First-principles data

Q: What does DFT (PBE) give for the point defect V_Os⁰ in FeSi-type osmium monosilicide [No. 198] (32-atom host supercell, Si-rich regime) (remark: doubtful: it includes the strain energy of another functional's geometry)?
A: The formation energy is -0.29 eV.

Task: estimate the rev-vdW-DF2 result for a 2D sheet of molybdomenite (lead selenite) (2-layer stack).
Answer: mean distance to the nearest neighbour 1.860 Å, height between the outermost atoms 7.250 Å and mean spacing of the layers 4.231 Å

Task: estimate the HSE06@PBE result for a neutral O vacancy (4-fold site) in monoclinic ZrO2 [P21/c] (24-atom cell).
Answer: computed widest gap near the Fermi level 3.197 eV and computed gap between filled and empty levels 1.949 eV
Experimentally, undoped ZrO2 (P21/c) has a band gap of 5.5 eV.

Q: What does MEAM (force field) give for Co₂Ni₃(001) [No. 71] (12.2 Å thick film)?
A: The surface energy is 2.04 J/m².